| Formula | Space group | System | Functional | Remark | Result | measured |
|---|---|---|---|---|---|---|
| Sn2SeTe | Amm2 | +3% biaxial (001) strain at constant perpendicular cell length | PBE+rVV10L | - | energy difference ΔE with respect to the unstrained lattice 18.09 meV atom⁻¹; average in-plane normal stress (+ tensile, − compressive) 3.064 GPa | - |
| Hf2SiN4 | I-42d | at the lattice parameters of Ge2SiN4 | DFT-PBEsol | - | conduction-band effective mass 0.35 m0 | - |
| double perovskite Ba2LuNbO6 | - | - | DFT-PBE | - | Voigt–Reuss–Hill shear modulus 87.62 GPa; VRH Young's modulus 218.0 GPa; elastic stiffness c11 277.5 GPa; elastic stiffness c12 74.36 GPa; elastic stiffness c44 79.37 GPa | - |
| Fe2Co3Pt | Cmmm | -1% uniaxial strain parallel to [001] | DFT-PBEsol | - | magnetization M 1.8 μB per atom | - |
| YB6 | Pm-3m | - | DFT (LDA) | - | D(E) averaged from about 0.2 eV below to about 0.2 eV above EF 0.118 states/eV per atom | - |
| CuCrO2 | C2/m | (001) biaxial strain, ε = -1% | mBJ | doubtful | hole effective mass (harmonic mean over directions) 1.478 m0 | - |
| Zn3Bi2S2Cl8 | C2/m | - | PET-OMAD-S+D3(BJ) (machine-learned potential) | - | ΔHf -1.0 eV per atom | - |
| Au4NBr | P-43m | - | GW (G₀W₀@LDA) | - | computed direct band gap 1.879 eV | - |
| Mg2SnSiO6 | R3 | +2.25% biaxial strain in the (10-10) plane | rigid-ion Morse (force field) | - | energy difference ΔE with respect to the unstrained lattice 8.475 meV atom⁻¹; average in-plane normal stress (+ tensile, − compressive) 5.438 GPa | - |
| Hf3TaSe7Te | P3m1 | - | rVV10 | - | ΔHf -1.0 eV per atom | - |
| Li4BaSe2I2 | P4/mmm | - | LAK | doubtful: it includes the strain energy of another functional's geometry | ΔHf -1.5 eV per atom | - |
| InSbSe2Te | - | sheet | hybrid DFT (HSE06) | doubtful | CBM depth below vacuum 4.8 eV | - |
| cubic BSb | - | - | DFT-PBE | - | mean atomic volume 18 Å³ per atom | - |
| WSSe | P-3m1 | - | PET-OMat-S+D3(BJ) (machine-learned potential) | - | mean atomic volume 19 Å³ per atom | - |
| ZrNb5N6 | Cmmm | at 6 GPa | DFT-PBE | - | mean atomic volume 11 Å³ per atom | - |
| CoPd | C2/m | (100) biaxial strain, ε = +0.5% | PET-OMat-S (machine-learned potential) | - | energy difference ΔE with respect to the unstrained lattice 0.668 meV atom⁻¹; average in-plane normal stress (+ tensile, − compressive) 1.390 GPa | - |
| WMoS3Se | R3m | (0001) biaxial strain, ε = -3% | GFN1-xTB (tight binding) | doubtful | conduction-band effective mass 1.37 m0 | - |
| bcc In | - | - | WC | - | D(E) averaged from about 0.2 eV below to about 0.2 eV above EF 0.501 states/eV per atom; avg. Fermi velocity vF 13.80 10⁵ m/s | - |
| GaAl3N4 | P-43m | at 16 GPa | CHGNet 0.3.0 (machine-learned potential) | without LO-TO splitting | top zone-centre optical mode 716 1/cm | - |
| β-CsCl | - | at 1 GPa | LAK | without LO-TO splitting | top zone-centre optical mode 129 1/cm | CsCl (Pm-3m): highest zone-centre phonon = 101 cm⁻¹ (film, far-infrared transmission) |
| Ti2SeS | Imm2 | +0.75% biaxial strain in the (100) plane | DFT-PBEsol | - | avg. Fermi velocity vF 2.190 10⁵ m/s | - |
| IrCo2 | P-3m1 | -2.4% uniaxial strain parallel to [0001] | DFT-PBEsol | not the ground state | magnetization M 1.1 μB per atom | - |
| Zn2SeTe | P3m1 | (11-20) biaxial strain, ε = -1.5% | PET-MAD-S 1.6 (machine-learned potential) | without LO-TO splitting | top zone-centre optical mode 215 1/cm | - |
| PtPb4 | P4/nbm | at 3 GPa | DFT-PBEsol | - | computed VBM–CBM gap 0.0 eV | PtPb4 (tetragonal, related to C16, P4/nbm) at ambient pressure: band gap = 0 eV (a metal, no gap) |
| Li2TiWO6 | R3 | - | PW91 | - | elastic Debye temperature θD 443.2 K | - |
| ZrNCl | - | 2D form, in-plane strain: -2.4%, biaxial | DFT-PBEsol | - | VBM depth below vacuum 6.3 eV | - |
| InGaZnO4 | R3m | -0.75% biaxial strain in the (0001) plane | DFT (r2SCAN) | - | computed VBM–CBM gap 1.8 eV | unstrained InGaZnO4 (R-3m): band gap = 3.5 eV (single crystal) |
| MnSnBi | Fmmm | (010) biaxial strain, ε = -2.25% | DFT (LDA) | - | magnetization M 1.0 μB per atom | - |
| bixbyite V2O3 | - | - | DFT-PBEsol | - | magnetization M 0.8 μB per atom | - |
| RbAuTe2 | P63/mmc | - | DFT-PBEsol | - | computed VBM–CBM gap 0.0 eV | - |
| NbRh3 | Pm-3m | - | DFT-PBE | doubtful: it includes the strain energy of another functional's geometry | ΔHf -0.5 eV per atom | - |
| HfZrNb2Si4 | Pmmm | at 9 GPa | DFT-PBEsol | - | distance from silicon to the furthest atom in its first coordination sphere 2.972 angstrom; volumetric strain -5.452 % | - |